[DFT (PBEsol)] stishovite (SiO2) (space group P42/mnm, tetragonal), at 4 GPa: lattice constant a = 4.172 Å, lattice constant c = 2.676 Å, density = 4.285 g/cm³, mean distance to the nearest neighbour = 1.763 Å, shortest distance from O to its first shell of neighbours = 1.763 Å, longest distance from O to its first shell of neighbours = 1.802 Å [lab value: SiO2 (P42/mnm) at ambient pressure: a = 4.179, c = 2.665 Å (powder); SiO2 (stishovite, P42/mnm) at ambient pressure: density 4.28 g/cm³ (ambient conditions)]
[revPBE+D3] BiSb3S6 (space group R3m) (remark: doubtful: the gap is so narrow that the bands may be inverted): hole mass (harmonic mean over directions) = 0.257 m_e